First-principles data

With DFT-PBEsol, we obtain for monoclinic ordered Ba0.5Ca0.5Mg2As2 (P2/m, No. 10) (-1.6% (001) biaxial strain) a lattice constant a of 7.260 Å, a lattice constant b of 4.334 Å, a lattice constant c of 7.704 Å, a density of 3.934 g/cm³, a mean distance to the nearest neighbour of 2.739 Å and a shortest distance from Ba to its first shell of neighbours of 3.198 Å.
With DFT-r2SCAN, we obtain for ZrTiN2 (P-6m2) (started as P3m1) a density of states within about 0.2 eV of the Fermi level of 0.278 states/eV per atom and an energy relative to the P-6m2 structure of 0.00 meV/atom.
With DFT-PBE, we obtain for hexagonal ordered Hf0.5Zr0.5N (P-6m2, No. 187) (+1.5% (0001) biaxial strain) a density of states within about 0.4 eV of the Fermi level of 0.249 states/eV per atom, an energy relative to the unstrained cell of 9.577 meV/atom and a mean in-plane stress, positive in tension of 8.486 GPa.
Calculations on monoclinic ordered W0.25Mo0.75O3 (Pm, No. 6) with DFT (LDA) yield a hole mass (harmonic mean over directions) of 1.744 m_e.
With MACE-MPA-0 (machine-learned potential), we obtain for cubic LaGe3 (Pm-3m, No. 221) a shear modulus (Hill average) of 34.04 GPa, a Young's modulus (Hill average) of 88.31 GPa, an elastic constant C11 of 104.7 GPa, an elastic constant C12 of 56.44 GPa, an elastic constant C44 of 42.87 GPa and a Poisson's ratio (Hill average) of 0.297.
With PW91, we obtain for orthorhombic Ni2Pd3PtFe2 (Pmm2, No. 25) (+1.6% (001) biaxial strain) a density of states within about 0.2 eV of the Fermi level of 0.819 states/eV per atom, a spin polarisation near the Fermi level of -57.85 % and a largest spin moment on one atom of 3.080 μB.
Calculations on rhombohedral MoSeTe (R3m, No. 160) with r2SCAN+rVV10 yield a shear modulus (Hill average) of 29.66 GPa, a Young's modulus (Hill average) of 73.05 GPa, an elastic constant C11 of 153.9 GPa, an elastic constant C12 of 38.69 GPa and an elastic constant C13 of 15.36 GPa.
With DFT-PBE, we obtain for trigonal In2Co3 (P-3m1, No. 164) (remark: not the ground state) a net moment of 0.77 μB/atom.
With PET-OMat-S (machine-learned potential), we obtain for a two-dimensional crystal of GeSb2Se2Te2 an energy of formation of -0.17 eV/atom.
Calculations on rhombohedral GeC (R-3m, No. 166) (in the unit cell of SiC) with DFT-PBE (remark: doubtful: the gap is so narrow that the bands may be crossed or inverted) yield a calculated band gap of 0.08 eV.
With DFT-PBEsol, we obtain for monoclinic ordered LaTa0.5Nb0.5O4 (C2, No. 5) an energy of formation of -3.30 eV/atom.
With rSCAN, we obtain for hexagonal ordered Cr2Ga0.5Al0.5C (P-6m2, No. 187) (-1% (0001) biaxial strain) a density of states within about 0.2 eV of the Fermi level of 0.741 states/eV per atom.
With HSE03, we obtain for a two-dimensional crystal of BiAsSe2Te (biaxial in-plane strain ε = -1%) a calculated band gap of 1.31 eV.
With DFT-PBEsol, we obtain for trigonal Ca3O2Se (P-3m1, No. 164) an elastic constant C13 of 48.77 GPa, an elastic constant C33 of 154.1 GPa, an elastic constant C44 of 61.79 GPa, a Poisson's ratio (Hill average) of 0.237, a longitudinal speed of sound in a polycrystal of 6.414 km/s and a transverse speed of sound in a polycrystal of 3.767 km/s.
With DFT (LDA), we obtain for tetragonal ordered W0.5Mo0.5O3 (P4/mmm, No. 123) a volume of 13.5 Å³/atom.
Calculations on fluorite-type LuH2 (Fm-3m, No. 225) (+1% (111) biaxial strain) with CHGNet 0.3.0 (machine-learned potential) yield a volume of 10.7 Å³/atom. Measurements on unstrained LuH2 (Fm-3m) find a volume of 10.62 Å³/atom (diffraction).
Calculations on Al6N3PAs2 (Cm) (-4.5% uniaxial strain along [001], other dimensions held) with DFT-PBEsol yield a mean distance to the nearest neighbour of 2.011 Å, a shortest distance from N to its first shell of neighbours of 1.867 Å and a longest distance from N to its first shell of neighbours of 2.013 Å.
Calculations on tetragonal NbTiO4 (P-4m2, No. 115) with DFT-PBE yield a volume of 10.6 Å³/atom.
Calculations on orthorhombic FeCrBAs (Pmn21, No. 31) with DFT-r2SCAN yield a net moment of 0.88 μB/atom.
Calculations on tetragonal AlAg2Li (P4/mmm, No. 123) (+1% (001) biaxial strain) with DFT-PBE yield a strain normal to the (001) plane of -0.747 %.
Calculations on monoclinic Mn2CoNaO6 (C2/m, No. 12) with PBE+U yield a net moment of 0.60 μB/atom.
Calculations on monoclinic HfO2 (C2/m, No. 12) with GLLB-SC (remark: doubtful) yield a hole mass (harmonic mean over directions) of 6.176 m_e.
With DFT-PBE, we obtain for a two-dimensional crystal of BSb a mean in-plane Young's modulus of the sheet of 88.07 N/m.
With GW (G0W0 from PBE), we obtain for 3R-GaSe (+1.5% (0001) biaxial strain) a calculated band gap of 1.29 eV. As measured, unstrained GaSe (R3m) has a band gap of 2.1 eV (Photoluminescence).
Calculations on monoclinic ordered SnGe1.5Si0.5N4 (Cm, No. 8) (+0.5% (001) biaxial strain) with PET-OMAD-S (machine-learned potential) yield a lowest optical phonon at the zone centre (negative if imaginary) of 127.1 cm⁻¹.
Calculations on monoclinic AlZn (Cm, No. 8) with DFT-PBEsol yield a volume of 15.3 Å³/atom.
With DFT-PBE, we obtain for orthorhombic Ta2O5 (Pmmn, No. 59) a hole mass (harmonic mean over directions) of 2.308 m_e.
With PET-OMat-S (machine-learned potential), we obtain for HfTiO4 (Pc) (-0.75% uniaxial strain along [001]) an energy relative to the unstrained cell of 0.562 meV/atom and a uniaxial stress, positive in tension of -2.216 GPa.
Calculations on a sheet of PbSe (+2.4% biaxial strain in its plane) with optB88-vdW yield an electron affinity of 3.44 eV.
With AM05, we obtain for tetragonal Ni2Pt3Fe5 (P4/mmm, No. 123) a net moment of 1.62 μB/atom.
With DFT-PBE, we obtain for tetragonal VMnCa2O6 (P4/mmm, No. 123) (remark: doubtful) a largest spin moment on one atom of 2.716 μB.
With DFT-PBE, we obtain for FePtNi2 (Pmm2) a lattice constant a of 3.658 Å, a lattice constant b of 3.713 Å, a lattice constant c of 7.353 Å, a density of 12.25 g/cm³, a mean distance to the nearest neighbour of 2.541 Å and a shortest distance from Fe to its first shell of neighbours of 2.489 Å.